With GGA-PBEsol, we obtain for Ni3Ag2In (C2) a density of electronic states g(E) within roughly 0.2 eV on either side of the Fermi level of 0.799 states/eV per atom.

Calculations on Zr3VO (Cmcm) (ferromagnetic) with GGA-PBEsol yield a density of electronic states g(E) within roughly 0.2 eV on either side of the Fermi level of 1.018 states/eV per atom, a spin polarization ratio near the Fermi energy of -7.48 % and a maximum spin magnetic moment on a single atom of 1.148 μB.

Calculations on VMnAl2 (P4/mmm) (-1.5% equibiaxial strain in (001)) with OFR2 yield a density of electronic states g(E) within roughly 0.2 eV on either side of the Fermi level of 0.662 states/eV per atom, a mean carrier speed at the Fermi energy of 3.396 10⁵ m/s, a spin polarization ratio near the Fermi energy of -3.15 % and a maximum spin magnetic moment on a single atom of 2.562 μB.

With r²SCAN, we obtain for RhPtNiGa (F-43m) (+0.75% equibiaxial strain in (110)) a density of electronic states g(E) within roughly 0.2 eV on either side of the Fermi level of 0.816 states/eV per atom, a mean carrier speed at the Fermi energy of 2.184 10⁵ m/s, a spin polarization ratio near the Fermi energy of -79.54 %, a maximum spin magnetic moment on a single atom of 0.948 μB, an orbital part of the moment on the most strongly magnetic element of 0.058 μB and a ΔE vs. the undeformed cell of -1.835 meV per atom.

With GGA-PBEsol, we obtain for Fe3Pt2PdNi2 (Pmmm) a density of electronic states g(E) within roughly 0.2 eV on either side of the Fermi level of 0.702 states/eV per atom, a spin polarization ratio near the Fermi energy of -39.50 %, a maximum spin magnetic moment on a single atom of 2.926 μB, a magnetocrystalline anisotropy energy (positive for an easy axis) of 0.015 meV per atom, an E_MCA/V (easy axis positive) of 0.187 MJ/m³ and an orbital part of the moment on the most strongly magnetic element of 0.059 μB.

With HSE06, we obtain for Mn2GeAl (P4/mmm) a density of electronic states g(E) within roughly 0.2 eV on either side of the Fermi level of 0.459 states/eV per atom, a spin polarization ratio near the Fermi energy of -55.13 % and a maximum spin magnetic moment on a single atom of 3.215 μB.

Calculations on MoPt2 (Immm) (-2% biaxial strain in the (010) plane) with r²SCAN+SOC yield a density of electronic states g(E) within roughly 0.2 eV on either side of the Fermi level of 0.589 states/eV per atom and a mean carrier speed at the Fermi energy of 5.360 10⁵ m/s.

Calculations on Sr2Pd2Al (Fdd2) (+2% equibiaxial strain in (001)) with LDA yield a density of electronic states g(E) within roughly 0.2 eV on either side of the Fermi level of 0.553 states/eV per atom.

With optB88-vdW, we obtain for Zn2GaAl (Pmma) a density of electronic states g(E) within roughly 0.2 eV on either side of the Fermi level of 0.297 states/eV per atom.

With HSE06, we obtain for PbCd2SnTe4 (Pmmm) a density of electronic states g(E) within roughly 0.2 eV on either side of the Fermi level of 0.130 states/eV per atom.

Calculations on Zr4RuAlC2 (P-6m2) (under 8 GPa) with vdW-DF2 yield a density of electronic states g(E) within roughly 0.2 eV on either side of the Fermi level of 0.608 states/eV per atom.

Calculations on In2ZnSiO4 (C2/m) with LDA yield a density of electronic states g(E) within roughly 0.2 eV on either side of the Fermi level of 0.036 states/eV per atom.

Calculations on TaCo4Al5 (P4/mmm) (+1% biaxial strain parallel to (001), zero out-of-plane strain) with HISS yield a density of electronic states g(E) within roughly 0.2 eV on either side of the Fermi level of 0.228 states/eV per atom.

Calculations on Y3NiZn2Al3 (P-62m) (+1% uniaxial strain along [0001]) with r²SCAN yield a density of electronic states g(E) within roughly 0.2 eV on either side of the Fermi level of 0.625 states/eV per atom, a ΔE vs. the undeformed cell of 0.219 meV per atom and a uniaxial stress (tension positive) of 0.407 GPa.

With PBEsol+SOC, we obtain for barium iron molybdate (Ba2FeMoO6) (P4/mmm) a density of electronic states g(E) within roughly 0.2 eV on either side of the Fermi level of 0.323 states/eV per atom, a maximum spin magnetic moment on a single atom of 3.545 μB and a max. abs. orbital moment on a single atom of 0.064 μB. Experiment gives Ba2FeMoO6 (Fm-3m) an ordered moment of 4.1 μB (for Fe, give or take 0.1, at 10 K, by neutron diffraction, on a powder).

With BEEF-vdW, we obtain for Mn3Fe4Co (P2/m) a density of electronic states g(E) within roughly 0.2 eV on either side of the Fermi level of 1.293 states/eV per atom, a spin polarization ratio near the Fermi energy of 38.95 % and a maximum spin magnetic moment on a single atom of 2.273 μB.

With rev-vdW-DF2, we obtain for Ti2HfS4Se2 (Cm) (under 2 GPa) a density of electronic states g(E) within roughly 0.2 eV on either side of the Fermi level of 0.189 states/eV per atom.

Calculations on TiTaCo2Al4 (Pmm2) with r²SCAN yield a density of electronic states g(E) within roughly 0.2 eV on either side of the Fermi level of 0.338 states/eV per atom.

Calculations on ZnSc2O (R-3m) (at the lattice parameters of MgSc2O) with BEEF-vdW yield a density of electronic states g(E) within roughly 0.2 eV on either side of the Fermi level of 0.760 states/eV per atom and a mean carrier speed at the Fermi energy of 2.890 10⁵ m/s.

With r²SCAN, we obtain for AuCuIn2Bi4 (P3m1) (remark: doubtful) a density of electronic states g(E) within roughly 0.2 eV on either side of the Fermi level of 0.466 states/eV per atom.

Calculations on TiIrGe (P-6m2) with GGA-PBEsol yield a density of electronic states g(E) within roughly 0.2 eV on either side of the Fermi level of 0.651 states/eV per atom, a mean carrier speed at the Fermi energy of 4.318 10⁵ m/s, a polycrystalline shear modulus in the Voigt-Reuss-Hill approximation of 84.31 GPa, an E_Hill of 223.4 GPa, a C11 of 389.9 GPa and a C12 of 236.7 GPa.

With AM05, we obtain for Ta6IrRh (Pm-3) a density of electronic states g(E) within roughly 0.2 eV on either side of the Fermi level of 0.456 states/eV per atom.

Calculations on CoNi5 (P-62m) with r²SCAN yield a density of electronic states g(E) within roughly 0.2 eV on either side of the Fermi level of 1.342 states/eV per atom, a spin polarization ratio near the Fermi energy of -78.50 % and a maximum spin magnetic moment on a single atom of 2.029 μB.

With optB86b-vdW, we obtain for V3Te4Se2 (P3m1) a density of electronic states g(E) within roughly 0.2 eV on either side of the Fermi level of 0.481 states/eV per atom, a spin polarization ratio near the Fermi energy of -0.61 % and a maximum spin magnetic moment on a single atom of 1.126 μB.

With r²SCAN, we obtain for MgScIr4 (F-43m) (+0.5% [111] uniaxial strain) a density of electronic states g(E) within roughly 0.2 eV on either side of the Fermi level of 0.849 states/eV per atom, a ΔE vs. the undeformed cell of 0.367 meV per atom and a uniaxial stress (tension positive) of 1.428 GPa.

Calculations on Mn2Fe2Ni3 (Imm2) with GGA-PBEsol (remark: doubtful) yield a density of electronic states g(E) within roughly 0.2 eV on either side of the Fermi level of 1.340 states/eV per atom, a spin polarization ratio near the Fermi energy of -20.45 % and a maximum spin magnetic moment on a single atom of 1.846 μB.

Calculations on TiRuRhAl (F-43m) (-2.4% equibiaxial strain in (110)) with LDA yield a density of electronic states g(E) within roughly 0.2 eV on either side of the Fermi level of 0.061 states/eV per atom, a ΔE vs. the undeformed cell of 23.78 meV per atom and an average in-plane stress (tensile positive) of -12.32 GPa.

With WC, we obtain for TaCu (Cmme) (on the lattice of TaAu) a density of electronic states g(E) within roughly 0.2 eV on either side of the Fermi level of 0.854 states/eV per atom and a mean carrier speed at the Fermi energy of 4.087 10⁵ m/s.

Calculations on LuZr4TiGe4 (P4/m) with revTPSS yield a density of electronic states g(E) within roughly 0.2 eV on either side of the Fermi level of 0.939 states/eV per atom.

Calculations on Nb8Ru (I4/mmm) with SG4 yield a density of electronic states g(E) within roughly 0.2 eV on either side of the Fermi level of 1.001 states/eV per atom.

With PBEsol+SOC, we obtain for Mn2OsSi (F-43m) (at the lattice parameters of Mn2FeSi) a density of electronic states g(E) within roughly 0.2 eV on either side of the Fermi level of 0.329 states/eV per atom, a maximum spin magnetic moment on a single atom of 2.094 μB and a max. abs. orbital moment on a single atom of 0.042 μB.

Calculations on ZrV2C2 (Immm) with r²SCAN-L yield a density of electronic states g(E) within roughly 0.2 eV on either side of the Fermi level of 0.391 states/eV per atom.